DFT results

With DFT-PBEsol, we obtain for orthorhombic LaYAl<sub>2</sub>O<sub>6</sub> (Imm2) a ΔE<sub>f</sub> of -3.44 eV per atom.

With HSE06+D3, we obtain for orthorhombic ordered Mg<sub>0.5</sub>Cd<sub>0.5</sub>PbO<sub>2</sub> (Pmm2) (remark: doubtful: it relaxed to a cell whose proportions differ from the given one's by over 8%) a V/N of 18.9 Å3/atom.

With PET-MAD-S 1.6 (machine-learned potential), we obtain for monoclinic SnGe<sub>6</sub>S<sub>2</sub>Se<sub>5</sub> (C2/m) a lowest q = 0 optical phonon frequency ν<sub>opt</sub> (minus sign if imaginary) of -103.5 cm-1.

With DFT-PBEsol, we obtain for Cu2CdGeS4 (Ama2) a calculated electronic band gap of 0.00 eV. Experiment gives Cu2CdGeS4 (Pmn21) a band gap of 2.04 eV (powder, external quantum efficiency edge).

With MACE-MPA-0 (machine-learned potential), we obtain for hexagonal Ti<sub>4</sub>InN<sub>3</sub> (P6<sub>3</sub>/mmc) a ΔE<sub>f</sub> of -1.44 eV per atom.

With PET-OMAD-S (machine-learned potential), we obtain for Hf4PtGa (I422) an elastic stiffness c44 of 44.96 GPa, a Hill-averaged Poisson ratio of 0.405, a v<sub>L</sub> (polycrystal) of 3.415 km s⁻¹, an aggregate shear-wave velocity V<sub>S</sub> of 1.362 km s⁻¹ and a Θ<sub>D</sub> (elastic) of 171.7 K.

Calculations on orthorhombic POCl<sub>3</sub> (Pmn2<sub>1</sub>) (at 4.5 GPa) with mBJ yield a strong-absorption edge at α = 10 × 10⁴ cm⁻¹ of 6.685 eV, a reflectance at 589 nm of 6.631 %, a 589 nm refractive index of 1.694, a 589 nm extinction coefficient of 0.000, a 193 nm refractive index of 2.006 and a 193 nm extinction coefficient of 0.105.

Calculations on hexagonal titanium diboride (TiB<sub>2</sub>) (P6/mmm) (on the lattice of CrB2) with DFT-r2SCAN yield a K<sub>0</sub> of 353 GPa. As measured, TiB2 (P6/mmm) has a bulk modulus of 260 GPa (powder, high-pressure X-ray diffraction).

With DFT-PBEsol, we obtain for tetragonal W<sub>4</sub>Mo<sub>3</sub> (I4/mmm) (+2% uniaxial strain along [110]) a strain energy E<sub>s</sub> of 7.194 meV per atom and a uniaxial stress (+ tensile, − compressive) of 7.443 GPa.

Calculations on cubic WRhCoCu (F-43m) with DFT-PBEsol yield a magnetic moment of 0.14 μB/atom.

With DFT-PBEsol, we obtain for trigonal NaLiZnTe<sub>2</sub> (P3m1) (+3% biaxial strain in the (0001) plane, other dimensions held) a CBM effective mass of 0.10 m0.

Calculations on OsO3 (P6/mmm) with DFT-r2SCAN yield a D(E) averaged from about 0.2 eV below to about 0.2 eV above E<sub>F</sub> of 0.454 states/eV per atom and a Fermi velocity averaged over the Fermi surface of 6.168 10⁵ m/s.

Calculations on C6H15N3O7 (P21) (at 1.5 GPa) with PET-OMat-S+D3(BJ) (machine-learned potential) yield a lowest q = 0 optical phonon frequency ν<sub>opt</sub> (minus sign if imaginary) of 57.60 cm-1.

With PET-OMat-S (machine-learned potential), we obtain for cubic Sc<sub>2</sub>GeO<sub>4</sub> (Fd-3m) (at 4 GPa) a V/N of 13.1 Å3/atom.

With r2SCAN+D3(BJ), we obtain for orthorhombic C<sub>4</sub>H<sub>10</sub>N<sub>2</sub>O<sub>4</sub> (P2<sub>1</sub>2<sub>1</sub>2<sub>1</sub>) (at 4 GPa) a V/N of 6.9 Å3/atom. In experiments on C4H10N2O4 (P212121) at ambient pressure, the volume is 8.11 Å³/atom (diffraction).

With DFT-HSE06, we obtain for monoclinic MgIn<sub>2</sub>SnAs<sub>4</sub> (C2) a V/N of 27.9 Å3/atom.